{"formula": "SrCu", "sg": "Cmcm", "xc": "r²SCAN", "resistivity at 300 K [μΩ cm]": 14.1}
{"formula": "CdI2-type silicon(IV) sulfide", "xc": "MS1", "calculated band gap [eV]": 1.98}
{"formula": "Hf3Ru2Pd", "sg": "P4/mmm", "xc": "GGA-PBEsol", "lowest optical phonon at the zone centre (negative if imaginary) [cm⁻¹]": 64.72, "resistivity from phonons at 300 K (in the basal plane) [μΩ cm]": 39.19, "resistivity from phonons at 300 K (along c) [μΩ cm]": 31.98, "electrons' mean free path at 300 K [nm]": 4.662}
{"formula": "InS", "sg": "R-3m", "measured": "InS (Pnnm): volume = 23.29 Å³/atom (diffraction)", "xc": "rev-vdW-DF2", "volume [Å³ per atom]": 26.8}
{"formula": "W4Se5Te3", "sg": "No. 156", "case": "+3% uniaxial strain along [1-100], other dimensions held", "xc": "rVV10", "lowest optical phonon at the zone centre (negative if imaginary) [cm⁻¹]": 12.50}
{"formula": "Sn2Cu2Ca", "sg": "No. 12", "case": "-1.5% uniaxial strain along [001]", "xc": "GGA-PBEsol", "calculated band gap [eV]": 0.00}
{"formula": "NbNi2Si3", "sg": "P-4m2", "case": "on the lattice of VNi2Si3", "xc": "HISS", "density of states within about 0.2 eV of the Fermi level [states/eV per atom]": 0.277}
{"formula": "aluminium monotelluride", "sg": "No. 160", "xc": "PBEsol on HSE06 bands + SOC", "electron mobility at 300 K (mean over directions) [cm²/(V s)]": 157.8, "electron mobility at 300 K (in the basal plane) [cm²/(V s)]": 168.1, "electron mobility at 300 K (along c) [cm²/(V s)]": 137.3, "hole mobility at 300 K (mean over directions) [cm²/(V s)]": 182.0, "hole mobility at 300 K (in the basal plane) [cm²/(V s)]": 84.15, "hole mobility at 300 K (along c) [cm²/(V s)]": 377.7}
{"formula": "Zr2TiBa3O9", "sg": "No. 164", "xc": "vdW-DF3-opt2", "volume [Å³ per atom]": 14.1}
{"formula": "TaZrSi", "sg": "No. 129", "xc": "r²SCAN", "density [g/cm³]": 9.159, "mean distance to the nearest neighbour [Å]": 2.744, "lattice constant a [Å]": 3.829, "lattice constant c [Å]": 7.427, "mean distance from the Zr site to its 5 nearest neighbours [Å]": 2.814}
{"formula": "AgAu4Ni", "sg": "No. 123", "xc": "r²SCAN+rVV10", "volume [Å³ per atom]": 16.0}
{"formula": "AlWMo2", "sg": "No. 123", "xc": "PET-OMAD-S (machine-learned potential)", "bulk modulus [GPa]": 219}
{"formula": "MoTi2Si6", "sg": "No. 21", "xc": "mBEEF", "density of states within about 0.2 eV of the Fermi level [states/eV per atom]": 0.272}
{"formula": "AgAlO2", "sg": "Pna21", "measured": "volume = 12.73 Å³/atom (diffraction)", "xc": "r²SCAN", "volume [Å³ per atom]": 12.7}
{"formula": "V3Ta2TiN6", "sg": "No. 156", "xc": "r²SCAN+D3(BJ)", "formation energy [eV per atom]": -1.40}
{"formula": "Mg2Zn2SeTe3", "sg": "No. 160", "case": "+2% uniaxial strain along [11-20]", "xc": "WC", "calculated band gap [eV]": 1.29}